Computed values

r²SCAN gives Co₃FeNi₃ [P6₃/m] a density of states within about 0.4 eV of the Fermi level of 0.666 states/eV per atom, a spin polarisation near the Fermi level of -58.04 % and a largest spin moment on one atom of 2.993 μB. Experiment gives MgI2 (P-3m1) a formation enthalpy of -86 kcal/mol (298 K). GAM predicts that MgI₂ (magnesium iodide) [P3m1] (remark: doubtful: it includes the strain energy of another functional's geometry) has a formation energy of -0.88 eV per atom. r2SCAN+SOC predicts that a neutral Hf-on-Ti antisite (site 1 of 4) in HfZrTi4N6 [P3m1] (48-atom cell, from the pure elements) (remark: doubtful: it includes the strain energy of another functional's geometry) has a formation energy of 0.09 eV. PET-OMat-S (machine-learned potential) predicts that neutral v_Zn (site 3 of 3) in Cd₂Mg₃O₈Zn₃ [Cm] (32-atom cell, chemical potentials of the pure elements) has a formation energy of 5.71 eV. GGA-PBEsol predicts that the (010) surface of KCNS [Pbcm] (9.9 Å film) has a mean distance to the nearest neighbour of 1.704 Å, a distance between the film's outermost nuclei of 8.721 Å and a shortest distance between two atoms of 1.186 Å. MACE-MPA-0 (machine-learned potential) gives neutral v_S (site 4 of 5) in Cr₃KS₅ [C2/m] (36-atom cell, chemical potentials of the pure elements) (remark: not the ground state) a formation energy of 2.24 eV. r2SCAN+SOC predicts that Nb₂Si₆Ti [C222] has a density of states within about 0.2 eV of the Fermi level of 0.242 states/eV per atom. GGA-PBEsol gives IrPtCo6Ni2 [Pm] a bulk modulus of 251 GPa. GGA-PBEsol predicts that AsSSc₂(11-20) surface [R-3m] (5.6 Å thick film) has a density of states within about 0.2 eV of the Fermi level of 0.445 states/eV per atom. BEEF-vdW predicts that CaIrNb₂Pt [Fmm2] has a volume of 21.5 Å³ per atom. HSE03 predicts that Al₃Hf₂Rh [R-3m] has a density of states within about 0.4 eV of the Fermi level of 0.582 states/eV per atom. GGA-PBEsol gives a neutral Ge vacancy (site 2 of 3) in Sr2Rh3PdGe4 [P-4m2] (30-atom cell) a density of states within about 0.4 eV of the Fermi level of 0.618 states/eV per atom. PET-OMat-S (machine-learned potential) predicts that Co₅CrMo₂ [Cmmm] (remark: doubtful: the cell and its end members may not have kept one structure) has an energy of mixing from Cr3Co5 and Mo3Co5 in the Cmmm structure of -23.67 meV/atom. r²SCAN gives Au_In in B1 indium arsenide (substitution level 1/27) a lattice constant a of 5.673 Å, a mean distance from the doped site to its 6 nearest neighbours of 2.696 Å and a change in volume per atom of -0.617 %. r²SCAN gives AlTi₂V₃ [Amm2] a density of 5.125 g/cm³, a mean distance to the nearest neighbour of 2.556 Å, a lattice constant a of 3.078 Å, a lattice constant b of 4.491 Å, a lattice constant c of 12.92 Å and a mean distance from V to its 8 nearest neighbours of 2.652 Å. N12 predicts that CuRh₅Y₆(010) surface [Cmmm] (14.3 Å thick film) has a work function of 3.10 eV. GGA-PBEsol gives Ag₂Te₃(010) surface [Immm] (13.0 Å thick film) (remark: doubtful) a work function of 3.92 eV. r²SCAN predicts that neutral v_B (site 1 of 3) in B₄Mo₂Ti₃W [Amm2] (30-atom cell, chemical potentials of the pure elements) has a formation energy of 2.93 eV. GGA-PBEsol gives Co_Mg in Mg₆NSi₂ [Fm-3m] (substitution level 1/48) a density of states within about 0.4 eV of the Fermi level of 0.367 states/eV per atom, a spin polarisation near the Fermi level of -1.10 %, a net spin moment of the cell of 0.689 μB and a largest spin moment on one atom of 0.507 μB. r²SCAN gives the (110) surface of Mo5Ag [C2/m] (7.7 Å film) a mean distance to the nearest neighbour of 2.498 Å, a distance between the film's outermost nuclei of 6.051 Å and a shortest distance between two atoms of 2.422 Å. Experiment gives ZnIn2S4 (R3m) a volume of 22.90 Å³/atom (diffraction). PET-OMat-S (machine-learned potential) predicts that ZnIn₂S₄ (zinc indium sulfide) [P-42m] has a volume of 24.7 Å³ per atom. HISS+SOC predicts that the (11-20) surface of PtB [P-3m1] (7.7 Å film) has a work function of 5.33 eV. PET-OMat-S (machine-learned potential) predicts that Ta4TiV3Fe4 [P2/m] has a volume of 14.2 Å³ per atom. optB88-vdW gives W substituting for Ta in AlB2-type TaB2 [P6/mmm] (1 in 8) a density of states within about 0.4 eV of the Fermi level of 0.323 states/eV per atom. GGA-PBEsol gives Ir_Zn (site 5 of 8) in ZnS (zinc sulfide) [P3m1] (substitution level 1/24) (remark: doubtful: two programs disagree under PBEsol) a largest spin moment on one atom of 1.332 μB. r2SCAN+SOC predicts that Cd_Ta in L12 Rh₃Ta (substitution level 1/8) (remark: doubtful) has a substitution energy of 2.52 eV. vdW-DF3-opt2 gives CrRhTi₂(110) surface [P4/mmm] (4.2 Å thick film) a work function of 4.28 eV. HSE gives Co₂NiRh [P3m1] (remark: doubtful: it includes the strain energy of another functional's geometry) a formation energy of -0.07 eV per atom. GAM predicts that a (110)-oriented film of GeMnRhTi (around 13 angstroms thick, outermost germanium swapped out for lead) (remark: doubtful) has a work function of 3.86 eV. DFT-LDA predicts that Ga substituting for Cu in Cu [Fm-3m] (1 in 27) (remark: doubtful: it includes the strain energy of another functional's geometry) has a substitution energy of -0.55 eV. r²SCAN gives Nb₂Ru₆TaTi₃(10-10) surface [P-3m1] (11.4 Å thick film) a mean distance to the nearest neighbour of 2.569 Å, a distance between the film's outermost nuclei of 10.05 Å and a shortest distance between two atoms of 2.390 Å. r²SCAN predicts that Ni_Hg in metacinnabar (mercury sulfide) (substitution level 1/16) (remark: doubtful: the run may have ended in a false, metastable or unconverged electronic or spin state) has a theoretical gap between filled and empty levels of 0.000 eV.